First-principles data

DFT (PBE) predicts that CoAsTe (Pmn21) has an atomic volume of 18.7 Å³/atom.
r2SCAN meta-GGA gives Cs4 Pb5 (#79) an atomic volume of 52.1 Å³/atom.
Experimentally, TaB2 (P6/mmm) has a volume of 8.81 Å³/atom (diffraction). r2SCAN meta-GGA predicts that tantalum diboride (#166) has an atomic volume of 9.4 Å³/atom.
r2SCAN meta-GGA gives Cs1 O8 P3 (#1) an atomic volume of 16.2 Å³/atom.
In experiments on PdAs2 (Pa-3), the volume is 17.87 Å³/atom (diffraction). r2SCAN meta-GGA predicts that palladium diarsenide (#58) has an atomic volume of 18.8 Å³/atom.
r2SCAN meta-GGA gives chromium selenide bromide (#109) an atomic volume of 23.6 Å³/atom.
r²SCAN+rVV10 gives NaAu2P (I41/amd) an atomic volume of 21.0 Å³/atom.
r2SCAN meta-GGA predicts that Cu1 K1 Mn3 P3 (#129) has an atomic volume of 18.6 Å³/atom.